{"formula": "zinc sulfide (ZnS)", "sg": "P3m1", "case": "shear strain of +5.4% between the [0001] and [11̄00] directions", "xc": "r2SCAN", "total energy per atom referenced to zero strain [meV atom⁻¹]": 5.389, "τ [GPa]": 1.629}
{"formula": "CGe9Si2", "sg": "P3m1", "xc": "WC", "D(E) averaged from about 0.4 eV below to about 0.4 eV above EF [states/eV per atom]": 0.097}
{"formula": "Na₂AgCl₃", "sg": "Immm", "xc": "PBE0", "incompressibility [GPa]": 30}
{"formula": "Rb₂BiSbO₄", "sg": "C2", "case": "+3% [100] uniaxial strain", "xc": "vdW-DF-cx", "remark": "doubtful: it relaxed to a cell whose proportions differ from the given one's by over 8%", "total energy per atom referenced to zero strain [meV atom⁻¹]": 2.450, "tension-positive uniaxial stress [GPa]": 1.254}
{"formula": "B20 manganese monosilicide", "xc": "AM05", "D(E) averaged from about 0.2 eV below to about 0.2 eV above EF [states/eV per atom]": 0.734, "spin polarization near EF [%]": -39.20, "largest local spin magnetic moment μ_spin [μ_B]": 1.023, "experiment": "ordered moment 0.4 μB (cubic B20, for Mn, helimagnetic ordered state)"}
{"formula": "ScZrW₄", "sg": "F4̄3m", "xc": "LDA", "volume [A^3/atom]": 17.6}
{"formula": "NaAgSe", "sg": "F4̄3m", "xc": "rSCAN", "volume [A^3/atom]": 23.0}
{"formula": "Ga2PSb", "sg": "Cm", "xc": "LDA", "volume [A^3/atom]": 23.5}
{"formula": "Cd₂AgAlTe₄", "sg": "I4̄2m", "xc": "PBEsol+D3(BJ)", "electron effective mass m* [m_e]": 0.08}
{"formula": "Mg₂SnGeSe₆", "sg": "R3", "xc": "HSE12s", "calculated band gap [eV]": 0.78}
{"formula": "TiV₂Mn₃", "sg": "P4/mmm", "xc": "r2SCAN", "remark": "doubtful", "volume [A^3/atom]": 13.3}
{"formula": "gupeiite (triiron silicide)", "case": "-1.2% [110] uniaxial strain", "xc": "HSE06", "remark": "doubtful: the reference from which the result counts may be unsound", "total energy per atom referenced to zero strain [meV atom⁻¹]": -40.90, "tension-positive uniaxial stress [GPa]": 9.566}
{"formula": "BeHg₇SSe₇", "sg": "P3m1", "xc": "PBEsol", "E_form [eV/atom]": -0.22}
{"formula": "TaTiVSi₆", "sg": "Fmm2", "xc": "PET-OMAD-S (machine-learned potential)", "remark": "without LO-TO splitting", "maximum zone-center phonon frequency (no LO-TO splitting) [cm^-1]": 360}
{"formula": "B₄P₃Sb", "sg": "Amm2", "case": "+0.75% [001] uniaxial strain", "xc": "PBEsol", "volume [A^3/atom]": 13.1}
{"formula": "Ga4PAsSb2", "sg": "Pmm2", "xc": "LDA", "remark": "doubtful: the gap is so narrow that the bands may be inverted", "electron effective mass m* [m_e]": 0.02}
{"formula": "δ-titanium nitride", "case": "biaxial ε∥ = +2%, (111) plane", "xc": "MEAM (force field)", "volume [A^3/atom]": 9.8, "experiment": "unstrained TiN (Fm-3m): volume 9.49 Å³/atom (diffraction)"}
{"formula": "BaMg₂SeS₂", "sg": "Immm", "case": "uniaxial strain ∥ [001]: +3%, transverse dimensions constant", "xc": "PBEsol", "remark": "without LO-TO splitting", "maximum zone-center phonon frequency (no LO-TO splitting) [cm^-1]": 281}
{"formula": "PdCu5", "sg": "P-62m", "xc": "BEEF-vdW", "E_form [eV/atom]": -0.05}
{"formula": "In₆P₅N", "sg": "C222", "xc": "GFN1-xTB (tight binding)", "volume [A^3/atom]": 24.9}
{"formula": "SrAl₂Ge₂O₈", "sg": "P3̄", "xc": "mTASK", "electron effective mass m* [m_e]": 0.54}
{"formula": "Ba2BiTaO6", "sg": "C2/m", "case": "+1% uniaxial strain along [001]", "xc": "r2SCAN", "remark": "without LO-TO splitting", "maximum zone-center phonon frequency (no LO-TO splitting) [cm^-1]": 770}
{"formula": "Sr₂AgZn", "sg": "Amm2", "xc": "r2SCAN", "cell parameter a [Å]": 4.577, "b-axis lattice constant [Å]": 4.621, "unit cell dimension c [Å]": 11.97, "theoretical density [g/cm3]": 4.571, "mean nearest-neighbour distance [Å]": 3.031}
{"formula": "WCo₂", "sg": "Fd3̄m", "xc": "PBEsol+SOC", "total magnetic moment per atom [μB/atom]": 0.29}